{"compound": "ordered RhI2.5Br0.5", "space_group": "Cm", "method": "rev-vdW-DF2", "enthalpy of formation [eV per atom]": -0.59}
{"compound": "C7H8N4S", "space_group": "P2_1", "system": "2 GPa", "method": "r²SCAN+D3(BJ)", "mean atomic volume [Å³ per atom]": 8.6, "observed": "C7H8N4S (P21) at ambient pressure: volume 10.49 Å³/atom (296 K, diffraction)"}